SevenNet-l3i5+D3(BJ) (machine-learned potential) predicts that ScIn2AlO6 (R3, rhombohedral) (R3 order with 100% unlike pairs) has an atomic volume of 11 Å^3/atom. DFT (r2SCAN) gives ScInO3 (R32, rhombohedral) (+2% biaxial strain in the (0001) plane, other dimensions held) an effective mass of electrons of 0.36 mₑ. Experimentally, Cu2CdSnS4 (I-42m) has a band gap of 1.29 eV (stannite, direct). DFT (r2SCAN) predicts that stannite-type Cu2CdSnS4 has a calculated direct band gap of 0.286 eV. In experiments on Si0.5Ge0.5 (diamond-type random alloy, Fd-3m), the highest zone-centre phonon is 490 cm⁻¹ (film, 300 K, Raman scattering). PET-OMat-S (machine-learned potential) predicts that SiGe (P-6m2) (-1.5% biaxial strain in the (10-10) plane) (remark: without LO-TO splitting) has a maximum zone-center phonon frequency (no LO-TO splitting) of 465 cm-1. optB88-vdW predicts that Li2HfWO6 (R3, rhombohedral) (on the lattice of Li2TiWO6) has a directional harmonic mean hole mass ⟨1/m_h*⟩⁻¹ of 2.198 mₑ. GFN1-xTB (tight binding) predicts that NbWSSe3 (P3m1, trigonal) (-0.5% biaxial strain in the (0001) plane) has an atomic volume of 18 Å^3/atom. HSEsol gives YScAl2O6 (P-3m1, trigonal) a calculated direct band gap of 5.888 eV. DFT (r2SCAN) predicts that MoReS2Te2 (Imm2) has a largest Re–ligand distance in the first coordination shell of 2.352 Å. PBE+D3 gives AgAlOSe (R3m) (remark: doubtful: it includes the strain energy of another functional's geometry) an enthalpy of formation of -1.1 eV/atom. WC gives PbSi5Ge6 (P3m1, trigonal) (remark: doubtful) a DOS within ~0.4 eV of E_F of 0.128 states/eV per atom. DFT (LDA) predicts that Ti2MnFe (P4/mmm, tetragonal) (+2.25% biaxial strain in the (001) plane, other dimensions held) has a net spin moment of 0.1 μ_B/atom. DFT (PBEsol) predicts that Ba2HfNbO6 (P4/mmm, tetragonal) has a D(E_F) of 0.232 states/eV per atom, a G_Hill of 99.26 GPa, a Young's modulus (Voigt–Reuss–Hill average) of 250.9 GPa, an elastic constant C11 of 354.7 GPa, an elastic constant C12 of 87.77 GPa and an elastic constant C13 of 92.12 GPa. In experiments on NbC (Fm-3m), the volume is 11.16 Å³/atom (diffraction). PET-OMat-S (machine-learned potential) predicts that NbC (P-6m2, hexagonal) has an atomic volume of 12 Å^3/atom. PET-OMat-S (machine-learned potential) gives a two-dimensional structure of HfSeTe (+1.2% biaxial strain in its plane) a strain energy per atom of 2.352 meV atom⁻¹ and an average in-plane stress (tensile positive) of 0.715 N/m. SevenNet-0 (machine-learned potential) predicts that Ce3Tl (Pm-3m, cubic) (+1% biaxial strain in the (001) plane) has a strain energy per atom of 0.918 meV atom⁻¹ and a mean in-plane normal stress in the tension-positive convention of 0.499 GPa. In experiments on unstrained TiO2 (rutile, P42/mnm), the band gap is 3.0 eV (direct). GW (G₀W₀@PBE) predicts that rutile (TiO2) (+2% uniaxial strain along [001]) (remark: doubtful: the step to a band edge, which was taken from another method's bands, may not hold here) has a calculated VBM–CBM gap of 3.0 eV. DFT (PBEsol) predicts that MgGeN2 (P3m1, trigonal) (at 4 GPa) (remark: doubtful) has a minimum first-shell distance around N of 1.751 Å. MACE-MPA-0 (machine-learned potential) gives InAlO3 (C2/m, monoclinic) a bulk modulus B of 141 GPa. RPBE predicts that Ca3CTe (Pm-3m, cubic) (remark: doubtful) has a speed of sound (longitudinal, polycrystalline) of 5.389 km/s, a transverse acoustic velocity v_T in polycrystalline form of 3.413 km/s and an elastic Debye temperature θ_D of 375.6 K. r²SCAN+rVV10 predicts that Hf3S4Se2 (P3m1, trigonal) (remark: doubtful: it includes the strain energy of another functional's geometry) has an enthalpy of formation of -1.8 eV/atom. When AlP (zincblende, F-43m) is measured, the smallest direct gap is 3.62 eV (300 K, excitonic gap, photoluminescence). DFT (PBE) predicts that wurtzite AlP (P63mc, hexagonal) has a calculated direct band gap of 2.343 eV. DFT (PBE) predicts that K2CuBiBr6 (Fm-3m, cubic) (remark: without LO-TO splitting) has a maximum zone-center phonon frequency (no LO-TO splitting) of 170 cm-1. DFT (PBEsol) gives RuNiSi4 (R-3m) a lattice constant a of 3.861 Å, a c of 19.38 Å, a density ρ of 5.416 g/cm^3 and a mean distance to the closest neighbouring atom of 2.352 Å. WC predicts that InNaO (P4/mmm, tetragonal) (-1.2% biaxial strain in the (001) plane) has a calculated VBM–CBM gap of 0.0 eV.